At the rev-vdW-DF2 level, GePbSe3 (R3m) shows a volume of 25 Å³ per atom.

At the DFT (LDA) level, As2BiCd3N (P-6m2) (external pressure of 1.5 GPa) shows a volume of 25 Å³ per atom.

At the MACE-MPA-0 (machine-learned potential) level, HfN6Ti5 (P-1) ((100) in-plane biaxial strain of +1.2%) shows a volume of 10 Å³ per atom.

At the PET-MAD-S 1.6 (machine-learned potential) level, Ge3Si2Sn (Cc) ((001) in-plane biaxial strain of -1.5%) shows a volume of 23 Å³ per atom.

According to DFT (PBEsol), GaP2Sb (Pmmn) has a volume of 19 Å³ per atom.

At the PET-OMat-S (machine-learned potential) level, C14 Laves phase TiFe2 (P63/mmc) (-0.8% biaxial strain in the (0001) plane) shows a volume of 13 Å³ per atom. When unstrained TiFe2 (P63/mmc) is measured, the volume is 12.89 Å³/atom (diffraction).

According to vdW-DF-cx, CsCl-type BaS has a volume of 28 Å³ per atom. When BaS (Fm-3m) is measured, the volume is 32.58 Å³/atom (diffraction).

At the DFT (PBE) level, AgCoCu2 (Cmmm) shows a volume of 13 Å³ per atom.

At the r2SCAN+rVV10 level, Ge2S3Sc2Se2 (P3m1) ((0001) in-plane biaxial strain of +1%) shows a volume of 22 Å³ per atom.

According to DFT (r2SCAN), cubic BaTiO3 (Pm-3m) (-1.5% uniaxial strain along [111]) has a volume of 13 Å³ per atom. Experiment gives unstrained BaTiO3 (Pm-3m) a volume of 12.86 Å³/atom (diffraction).

According to DFT (PBE), Hf3NbO8 (Pmm2) has a volume of 11 Å³ per atom.

According to PET-OMat-S (machine-learned potential), Al2CuIr (P4/mmm) has a volume of 14 Å³ per atom.

At the DFT (PBE) level, MgCdC12 (P6/mmm) (remark: doubtful: it relaxed to a cell whose proportions differ from the given one's by over 8%) shows a volume of 13 Å³ per atom.

According to MACE-MPA-0 (machine-learned potential), CNTaW (Pmm2) ((001) in-plane biaxial strain of -1%) has a volume of 10 Å³ per atom.

At the DFT (PBE) level, Co3Ni5Sn4Ti4 (P-43m) shows a volume of 14 Å³ per atom.

According to DFT (PBE), Ba2TiSnO6 (Pmm2) (at 9 GPa) has a volume of 13 Å³ per atom.